Computed values

At the DFT (PBEsol) level, the (001) facet of NaKTe (#62) (d_slab = 4.6 Å) shows an electron affinity of 1.25 eV.
According to DFT-LDA, a sheet of Sb2Te3 (R-3m) (3 layers) has an electron affinity of 4.61 eV.
At the SCAN level, a 2D slab of ordered GaTe0.5S0.5 (#160) (2 ML) (remark: doubtful) shows an electron affinity of 5.03 eV.
According to PBE+D3(BJ), a 2D slab of PtSn2S4Se2 (#12) (1L) has an electron affinity of 4.77 eV.
When GaSb (F-43m) is measured, the electron affinity is 4.06 eV (approximate value). At the DFT (PBEsol) level, the (10-10) facet of wurtzite GaSb (#186) (d_slab = 11.2 Å) shows an electron affinity of 4.10 eV.
At the DFT (PBE) level, the (10-10) facet of wurtzite AlP (d_slab = 16.8 Å) shows an electron affinity of 3.85 eV.
According to r2SCAN meta-GGA, the (11-20) facet of ordered In0.5Ga0.5P (#156) (d_slab = 8.0 Å) has an electron affinity of 3.68 eV.
According to DFT (PBE), the (010) surface of ZrTiO4 (P21212) (7.7 Å film) has an electron affinity of 3.81 eV.
As measured, CdS (P63mc) has an electron affinity of 4.5 eV. At the r2SCAN meta-GGA level, the (11-20) facet of hexagonal CdS (d_slab = 8.2 Å) shows an electron affinity of 4.04 eV.
At the WC level, the (010) facet of Bi4PO4Cl (#12) (d_slab = 3.9 Å) shows an electron affinity of 3.44 eV.
According to DFT (PBE), the (100) facet of LaSi2TaO8 (#119) (d_slab = 10.3 Å) has an electron affinity of 3.83 eV.
At the optB88-vdW level, a 2D slab of ordered MoS1.5Se0.5 (#11) (2 ML) shows an electron affinity of 4.18 eV.
At the DFT (PBEsol) level, the neutral V_Ti defect in a sheet of GaTiCl6 (supercell of 32 atoms) shows an electron affinity of 5.74 eV.
According to DFT (PBEsol), the (001) surface of NaH (Fm-3m) (12.0 Å film) has an electron affinity of 0.87 eV.
In experiments on the (110) surface of ZnSe (F-43m), the electron affinity is 4.12 eV ((110) face, photoemission ionisation energy minus band gap). At the DFT (PBEsol) level, the (110) facet of ZnSe (d_slab = 8.1 Å) shows an electron affinity of 3.80 eV.
According to rev-vdW-DF2, a 2D slab of ordered HfS0.5SeTe0.5 (remark: doubtful) has an electron affinity of 4.88 eV.
According to DFT (PBEsol), the (010) facet of Cu2GeSe3 (#9) (d_slab = 11.8 Å) has an electron affinity of 4.69 eV.
At the optB88-vdW level, a sheet of 1T-HfS2 (P-3m1) (4 layers) shows an electron affinity of 5.44 eV.
According to PBE+D3(BJ), a 2D slab of BiSbBr6 (#5) (1L) has an electron affinity of 4.19 eV.
According to DFT (PBEsol), a sheet of AgBiPCl (under +1% of biaxial strain in its plane) (remark: doubtful) has an electron affinity of 3.94 eV.
Experiment gives SnO (P4/nmm) an electron affinity of 3.8 eV (printed film about 4 nm thick, UPS). At the revPBE+D3 level, a sheet of alpha-SnO (P4/nmm) (3 layers) shows an electron affinity of 3.55 eV.
According to DFT (PBEsol), the (11-20) facet of ferroelectric TaLiO3 (d_slab = 5.1 Å) has an electron affinity of 2.42 eV.
At the PBE+rVV10L level, a 2D slab of ordered W0.5Mo0.5SSe (#6) (2 ML) shows an electron affinity of 3.94 eV.
According to revPBE, the (11-20) facet of Ga2InP2Sb (#156) (d_slab = 8.1 Å) has an electron affinity of 3.73 eV.